Q: What does HSE06+BSE give for GaAlN2 (space group I-42d)?
A: The refractive index at λ = 589 nm from the Bethe–Salpeter equation is 2.250.

Task: estimate the HSE06+BSE result for tetragonal Mg2 O3 Zn1 (space group I4/mmm, #139).
Answer: refractive index at λ = 589 nm from the Bethe–Salpeter equation 1.906

Q: What does HSE06+BSE give for orthorhombic LaGaO3 (+4.5% shear, axes [001] and [010])?
A: The refractive index at λ = 589 nm from the Bethe–Salpeter equation is 2.171.

Q: What does HSE06+BSE give for trigonal Ca1 Mg2 N2 (space group P-3m1, #164) (under uniaxial strain of -2.25% in the [0001] direction, other dimensions fixed)?
A: The refractive index at λ = 589 nm from the Bethe–Salpeter equation is 2.508.

Q: What does HSE06+BSE give for rhombohedral Ga2 Mg1 O4 (space group R3m, #160)?
A: The refractive index at λ = 589 nm from the Bethe–Salpeter equation is 1.938.
In experiments on Ga2 Mg1 O4 (spinel, Fd-3m), the refractive index is 1.88 (single crystal, at 600 nm, ellipsometry).

Q: What does HSE06+BSE give for monoclinic Ga1 In1 Li2 Mg2 O6 (space group C2, #5)?
A: The refractive index at λ = 589 nm from the Bethe–Salpeter equation is 2.004.

Task: estimate the HSE06+BSE result for MgYInSiO6 (space group R3).
Answer: refractive index at λ = 589 nm from the Bethe–Salpeter equation 2.012

Task: estimate the G0W0+BSE result for rock-salt MgSe (space group Fm-3m) (+3.6% shear strain between [110] and [001]).
Answer: refractive index at λ = 589 nm from the Bethe–Salpeter equation 2.690
Experimentally, unstrained MgSe (halite type, Fm-3m) has a refractive index of 2.48 (at 589 nm).

Task: estimate the HSE06+BSE result for orthorhombic Al7 Ga1 N8 (space group Cmmm, #65) ((001) plane strained biaxially by +1%).
Answer: refractive index at λ = 589 nm from the Bethe–Salpeter equation 2.374

Task: estimate the HSE06+BSE result for orthorhombic Hf1 O4 Zn2 (space group Pbam, #55).
Answer: refractive index at λ = 589 nm from the Bethe–Salpeter equation 2.079

Task: estimate the HSE06+BSE result for MgAl2Se4 (space group P-42m).
Answer: refractive index at λ = 589 nm from the Bethe–Salpeter equation 2.497

Task: estimate the HSE06+BSE result for Mg2SnSiN4 (space group I-42m).
Answer: refractive index at λ = 589 nm from the Bethe–Salpeter equation 2.333

Q: What does HSE06+BSE give for columbite-type SnO2?
A: The refractive index at λ = 589 nm from the Bethe–Salpeter equation is 2.100.
Experimentally, SnO2 (P42/mnm) has a refractive index of 2.1.

Q: What does G0W0+BSE give for cubic LaAlO3 (space group Pm-3m, #221)?
A: The refractive index at λ = 589 nm from the Bethe–Salpeter equation is 2.067.
Measurements on LaAlO3 (R-3c) find a refractive index of 2 (at 1240 nm, spectroscopic ellipsometry).

Q: What does HSE06+BSE give for ZrSn2O6 (space group P-31m)?
A: The refractive index at λ = 589 nm from the Bethe–Salpeter equation is 2.145.

Task: estimate the HSE06+BSE result for tetragonal Ba2 H2 Se1 (space group I4/mmm, #139).
Answer: refractive index at λ = 589 nm from the Bethe–Salpeter equation 2.503

Task: estimate the HSE06+BSE result for Al2SSe2 (space group Imm2).
Answer: refractive index at λ = 589 nm from the Bethe–Salpeter equation 2.540

Q: What does G0W0+BSE give for ZrSnO4 (space group Cmmm) (1 + 1 superlattice)?
A: The refractive index at λ = 589 nm from the Bethe–Salpeter equation is 2.099.

Task: estimate the G0W0+BSE result for tetragonal Mg1 O2 Zn1 (space group P4/nmm, #129) (4/4 superlattice).
Answer: refractive index at λ = 589 nm from the Bethe–Salpeter equation 1.889

Q: What does HSE06+BSE give for tetragonal Al2 B1 Ga1 N4 (space group I-42m, #121) ((001) plane strained biaxially by -1%)?
A: The refractive index at λ = 589 nm from the Bethe–Salpeter equation is 2.287.

Task: estimate the HSE06+BSE result for cubic Ba3 O4 Sr1 (space group Pm-3m, #221) (+1.5% shear, axes [110] and [001]).
Answer: refractive index at λ = 589 nm from the Bethe–Salpeter equation 2.074

Q: What does G0W0+BSE give for CaGeO3 perovskite (space group Pnma)?
A: The refractive index at λ = 589 nm from the Bethe–Salpeter equation is 1.956.

Task: estimate the HSE06+BSE result for cubic BAs (+1.12% shear, axes [110] and [001]).
Answer: refractive index at λ = 589 nm from the Bethe–Salpeter equation 3.353
Experiment gives unstrained BAs (zincblende, F-43m) a refractive index of 3.04 (at 908 nm).

Q: What does HSE06+BSE give for hexagonal At2 H1 Lu1 (space group P63/mmc, #194)?
A: The refractive index at λ = 589 nm from the Bethe–Salpeter equation is 2.762.